Na2H2OS [Pm] | HSE06 | calculated smallest direct gap: 4.759 eV
Mg2PtPb intermetallic [P6_3/mmc], at 2 gigapascals | PBE | density of states within about 0.2 eV of the Fermi level: 0.187 states/eV per atom
high quartz (SiO2), +4.5% strain applied along the [1-100] axis | PBEsol | lattice constant a: 5.274 Å | lattice constant c: 5.449 Å | density: 2.339 g/cm³ | mean distance to the nearest neighbour: 1.630 Å | shortest distance from Si to its first shell of neighbours: 1.624 Å | longest distance from Si to its first shell of neighbours: 1.635 Å [experiment: unstrained SiO2 (β-quartz, P6222): a = 5.01, c = 5.446 Å, density = 2533 kg/m³ (high-temperature phase)]
scandium yttrium nitride Sc3YN [Pm-3m] | PET-OMat-S (machine-learned potential) (remark: without LO-TO splitting) | top optical phonon: 268 cm⁻¹
InGaPAs [Pm] | optB88-vdW | volume: 25.3 Å³ per atom
GaHfP2F [P-6m2] | PBEsol | volume: 18.6 Å³ per atom
NaFeF3 [Cmcm], spins alternating (110) planes | r²SCAN (remark: doubtful: it includes the strain energy of another functional's geometry) | energy relative to the ferromagnetic start: 14.96 meV per Fe atom
AgBiO2 [C2/m] | LDA | density: 8.368 g/cm³ | mean distance to the nearest neighbour: 2.044 Å | lattice constant a: 12.21 Å | lattice constant b: 3.500 Å | lattice constant c: 6.548 Å | β of the conventional cell: 98.27 °
La2Ru3Fe3Si4 [P2/m], -0.5% uniaxial strain along [010] | PBEsol | longest distance from La to its first shell of neighbours: 3.613 Å | mean transverse strain: 0.189 %
half-Heusler ScNiSb | PBEsol | Poisson's ratio (Hill average): 0.234 | longitudinal speed of sound in a polycrystal: 5.554 km/s | transverse speed of sound in a polycrystal: 3.275 km/s | elastic Debye temperature: 409.9 K
yttrium gallium oxide YGaO3 [R-3c] | LDA | calculated band gap: 3.58 eV
palladium chromium oxide PdCrO2 [C2/m], +1.5% (001) biaxial strain | PBE | density of states within about 0.4 eV of the Fermi level: 0.316 states/eV per atom | largest spin moment on one atom: 2.664 μB | energy relative to the unstrained cell: 3.508 meV/atom | mean in-plane stress, positive in tension: 3.513 GPa [experiment: PdCrO2 (R-3m): ordered moment = 2.2 μB (for Cr, at 2 K, by neutron diffraction, on a single crystal)]
silver manganese copper fluoride AgMnCu2F7 [C2/m] | PBE+U | volume: 14.2 Å³ per atom
indium gallium aluminum nitride InGaAl2N4 [P3m1] | PW91 | mean electron mass: 0.19 electron masses
niobium tungsten oxide NbWO4 [Cmmm] | PBE | shear modulus (Hill average): 121.9 GPa | Young's modulus (Hill average): 315.8 GPa
calcium bismuth tin oxide CaBi2SnO6 [R-3], (0001)-plane biaxial strain: +1.5%, cell clamped out of plane | SCAN (remark: doubtful) | hole mass (harmonic mean over directions): 3.572 m_e
alpha-PbO | rev-vdW-DF2 | volume: 20.5 Å³ per atom [experiment: volume = 19.63 Å³/atom (78 K, diffraction)]
nickel oxide NiO [R-3m] | PBEsol | bulk modulus: 224 GPa [experiment: bulk modulus = 170.99 GPa (trigonal, single crystal, 296 K, isothermal, Hill average, ultrasonic pulse)]
Na2ZnSiO4 [Pc], -1.2% (001) biaxial strain | MACE-MPA-0 (machine-learned potential) | volume: 13.0 Å³ per atom [experiment: unstrained Na2ZnSiO4 (Pc): volume = 12.51 Å³/atom (diffraction)]
lead tin oxide PbSnO2 [P4mm] | rev-vdW-DF2 | shear modulus (Hill average): 19.97 GPa | Young's modulus (Hill average): 50.66 GPa | elastic constant C11: 82.77 GPa | elastic constant C12: 75.36 GPa | elastic constant C13: 17.04 GPa
bismuth ruthenium titanium oxide BiRuTi2O6 [R3] | SevenNet-0 (machine-learned potential) | volume: 11.7 Å³ per atom
cesium yttrium oxide CsYO2 [P4mm] | MACE-MPA-0 (machine-learned potential) (remark: without LO-TO splitting) | top optical phonon: 356 cm⁻¹
ordered Sn0.375Si0.625 [Cmm2] | HSE06 | calculated smallest direct gap: 0.340 eV
Ti3Pd5 intermetallic [P4/mmm] | PBEsol | lattice constant a: 3.257 Å | lattice constant c: 11.33 Å | density: 9.335 g/cm³ | mean distance to the nearest neighbour: 2.643 Å [experiment: a = 3.263, c = 11.436 Å (tetragonal tP8)]
wurtzite CdTe [P6_3mc] | HSE06@PBE | calculated smallest direct gap: 1.327 eV [experiment: CdTe (P63mc): band gap = 1.47 eV (film, UV-Vis absorption)]
Ga2CS [R3m], +1% strain applied along the [0001] axis | PET-OMat-S (machine-learned potential) | volume: 16.6 Å³ per atom
gallium scandium oxide GaScO3 [R3m] | GW (G₀W₀@PBEsol) | calculated band gap: 3.46 eV
sodium copper arsenide NaCuAs [P6_3/mmc] | SevenNet-l3i5 (machine-learned potential) | lowest optical phonon at the zone centre (negative if imaginary): 49.15 cm⁻¹
hafnium titanium nitride HfTi6N7 [I4/mmm] | PET-OMat-S (machine-learned potential) | lowest optical phonon at the zone centre (negative if imaginary): 84.77 cm⁻¹
lithium manganese selenide LiMn2Se4 [Fd-3m] | PBE | net moment: 0.99 μB per atom
GeSiP2O [Cc] | PBEsol (remark: without LO-TO splitting) | top optical phonon: 832 cm⁻¹
calcite-type ScBO3, +2.4% shear, axes [0001] and [1-100] | PET-OMat-S (machine-learned potential) | energy relative to the unstrained cell: 1.215 meV/atom | shear stress: 1.608 GPa